r2SCAN run on rhombohedral Ca₂Pt₃O₈ (calcium platinum oxide) in R3̄m finished: formation energy from the elements = -1.54 eV per atom
HSE06+D3 run on Sr2Bi2Se5 in P-3m1 finished: formation energy from the elements = -1.26 eV per atom
r2SCAN run on tetragonal ThNi₂Si₂ (thorium nickel silicide) in I4/mmm finished: formation energy from the elements = -0.86 eV per atom
r2SCAN+rVV10 run on orthorhombic MnV₂O₅ (manganese vanadium oxide) in Cmcm finished: formation energy from the elements = -2.50 eV per atom
r2SCAN run on orthorhombic Y-Zn-Al compound Y₃Zn₃Al₂ in Cmcm finished: formation energy from the elements = -0.47 eV per atom
r2SCAN run on 1:2 ordered perovskite Nb₂CaBa₃O₉ finished: formation energy from the elements = -3.26 eV per atom
r2SCAN run on tetragonal MgNb₂O₆ (magnesium niobium oxide) in P4₂/mnm finished: formation energy from the elements = -2.96 eV per atom [expt.: MgNb2O6 (Pbcn): formation enthalpy -2576 kJ/mol (powder, DSC heat of reaction of MgO with Nb2O5)]
HSE06+D3 run on orthorhombic Mg₂SbN₃ in Cmcm finished: formation energy from the elements = -0.48 eV per atom
r2SCAN run on BaPdGe2 in Cmcm finished: formation energy from the elements = -0.65 eV per atom
r2SCAN run on Zr2AuZn16 in R3m finished: formation energy from the elements = -0.22 eV per atom
r2SCAN run on tetragonal Sm₂O₂Te in I4/mmm finished: formation energy from the elements = -3.23 eV per atom
HSE06 run on tetragonal ordered Cd₀.₅Zn₀.₅Se in P4̄m2 finished: formation energy from the elements = -0.80 eV per atom
r2SCAN run on orthorhombic Mg₃WN₄ (magnesium tungsten nitride) in Pmn2₁ finished: formation energy from the elements = -1.08 eV per atom
r2SCAN run on cubic ordered W₀.₁₂₅Mo₀.₈₇₅ in Im3̄m finished: formation energy from the elements = 0.00 eV per atom
r2SCAN run on spinel Sc₂MnSe₄ finished: formation energy from the elements = -1.68 eV per atom
r2SCAN+rVV10 run on BaAu3In3 in Pmmn finished: formation energy from the elements = -0.57 eV per atom
PBEsol run on hexagonal Cu₇₂AgSi₂₃ (copper silver silicide) in P6̄m2 finished: formation energy from the elements = -0.10 eV per atom
HSE06 run on monoclinic Sn₂Be₂AsP₃ in C2 finished: formation energy from the elements = -0.28 eV per atom
HSE06 run on monoclinic Ag₂VO₆P in C2/m finished: formation energy from the elements = -1.72 eV per atom
r2SCAN run on cubic RhAsPo in P2₁3 finished: formation energy from the elements = -0.39 eV per atom
r2SCAN+rVV10 run on monoclinic CaZn₂Se₃ (calcium zinc selenide) in Cc finished: formation energy from the elements = -1.17 eV per atom
r2SCAN+rVV10 run on monoclinic Sr₂FeTaO₆ (strontium iron tantalum oxide) in C2/m finished: formation energy from the elements = -3.01 eV per atom
r2SCAN+U+rVV10 run on tetragonal NbMo₂O₆ (niobium molybdenum oxide) in P4₂nm finished: formation energy from the elements = -2.40 eV per atom
HSE06 run on orthorhombic RbBaP (rubidium barium phosphide) in Pnma finished: formation energy from the elements = -0.78 eV per atom
r2SCAN+rVV10 run on monoclinic WIn₁₅Se₁₆S₈ in Cm finished: formation energy from the elements = -0.54 eV per atom
HSE06 run on rhombohedral Ga₄CdSb₄Se in R3m finished: formation energy from the elements = -0.34 eV per atom
r2SCAN run on HfCu4Al8 in I4/mmm finished: formation energy from the elements = -0.25 eV per atom
r2SCAN+rVV10 run on monoclinic Bi in C2/m finished: formation energy from the elements = 0.07 eV per atom
r2SCAN+rVV10 run on η-Fe₅Si₃ finished: formation energy from the elements = -0.26 eV per atom [expt.: formation enthalpy -244.8 kJ/mol]
HSEsol run on tetragonal Zn₇Tl₂₄GeCl₄₀ in I4̄m2 finished: formation energy from the elements = -1.11 eV per atom
r2SCAN run on orthorhombic perovskite OsCaO₃ finished: formation energy from the elements = -1.96 eV per atom
HSE06 run on Mg3WO6 in P21/c finished: formation energy from the elements = -2.53 eV per atom